Simulation summary

Q: What does PET-OMat-S (machine-learned potential) give for monoclinic HfGeSi in C2/c?
A: The volume is 17.1 Å³/atom.

Task: estimate the PET-OMAD-S (machine-learned potential) result for tetragonal HfWO5 in I4mm.
Answer: volume 19.2 Å³/atom

Task: estimate the r2SCAN meta-GGA result for monoclinic NiAg11Sn3Sb in Pm (-2% (100) biaxial strain).
Answer: volume 18.3 Å³/atom

Q: What does PET-OMAD-S+D3(BJ) (machine-learned potential) give for t-tellurium (uniaxially strained by -0.8% along [11-20]) (remark: doubtful)?
A: The volume is 29.7 Å³/atom.
As measured, unstrained Te (P3221) has a volume of 33.77 Å³/atom (diffraction).

Task: estimate the SevenNet-0 (machine-learned potential) result for SrMgHfTiO6 in F-43m (at 4 GPa).
Answer: volume 12.5 Å³/atom

Task: estimate the GFN1-xTB (tight binding) result for monoclinic SnSi4Ge11 in Pm.
Answer: volume 24.1 Å³/atom

Task: estimate the DFT-LDA result for rock-salt SnSb in Fm-3m (+1% biaxial strain in the (001) plane).
Answer: volume 28.1 Å³/atom
As measured, unstrained SnSb (Fm-3m) has a volume of 28.79 Å³/atom (diffraction).

Task: estimate the DFT (PBEsol) result for monoclinic lanthanum disilicate in P21/m.
Answer: volume 14.6 Å³/atom
When La2Si2O7 (P-1) is measured, the volume is 13.17 Å³/atom (diffraction).

Task: estimate the PET-OMat-S (machine-learned potential) result for Sn3Ge2SiN8 in Pm (-2% biaxial strain in the (001) plane).
Answer: volume 14.2 Å³/atom

Task: estimate the PET-OMat-S (machine-learned potential) result for cubic LiInAuSn in F-43m.
Answer: volume 21.1 Å³/atom

Q: What does DFT (PBEsol) give for monoclinic In2GaAlS6 in Cm (+2% (010) biaxial strain)?
A: The volume is 22.5 Å³/atom.

Task: estimate the DFT (PBEsol) result for monoclinic Mn2IrCo in C2/m (under 2.5 GPa) (remark: not the ground state).
Answer: volume 11.3 Å³/atom

Task: estimate the DFT (PBE) result for monoclinic Zn2ZrTiO6 in C2/m (-1% (001) biaxial strain).
Answer: volume 12.7 Å³/atom

Q: What does DFT (PBEsol) give for rhombohedral PbLi6Sc in R-3m?
A: The volume is 19.2 Å³/atom.

Q: What does WC give for cubic CSi5N8 in F-43m?
A: The volume is 7.8 Å³/atom.

Q: What does PET-MAD-S 1.6 (machine-learned potential) give for trigonal CdZnTe2 in P3m1 (-0.5% (0001) biaxial strain)?
A: The volume is 31.5 Å³/atom.